{"compound": "Sc3RuGa2Zn3", "space_group": "P-62m", "method": "PBEsol", "V/N [Å³ per atom]": 16.9}
{"compound": "Mg2Hf3ZrIn2", "space_group": "Fmmm", "method": "PBEsol", "V/N [Å³ per atom]": 20.8}
{"compound": "Ag3AuO4", "space_group": "P-1", "method": "MACE-MPA-0 (machine-learned potential)", "V/N [Å³ per atom]": 15.6}
{"compound": "Cs2PbBrI3", "space_group": "Immm", "method": "HSE06", "V/N [Å³ per atom]": 52.4}
{"compound": "YGeS", "space_group": "P4/nmm", "method": "r²SCAN", "V/N [Å³ per atom]": 20.9}
{"compound": "HfZrTaTe4Se2", "space_group": "Cm", "method": "rVV10", "V/N [Å³ per atom]": 28.6}
{"compound": "Ca2Sb2O2Se3", "space_group": "C2/m", "method": "SCAN", "V/N [Å³ per atom]": 21.9}
{"compound": "Zr4Pd2Bi3Sb3", "space_group": "Fmm2", "method": "PET-OMat-S (machine-learned potential)", "V/N [Å³ per atom]": 23.8}
{"compound": "TiNi3Zn2", "space_group": "P-3m1", "method": "r2SCAN+rVV10", "V/N [Å³ per atom]": 11.9}
{"compound": "Hf3Ru4Al", "space_group": "Pmmm", "method": "r²SCAN", "V/N [Å³ per atom]": 16.0}
{"compound": "Nb3In", "space_group": "Pm-3n", "method": "PBEsol", "V/N [Å³ per atom]": 18.2, "experiment": "volume 18.64 Å³/atom (diffraction)"}
{"compound": "Mg6Se4TeS", "space_group": "Cm", "method": "SevenNet-0 (machine-learned potential)", "V/N [Å³ per atom]": 27.4}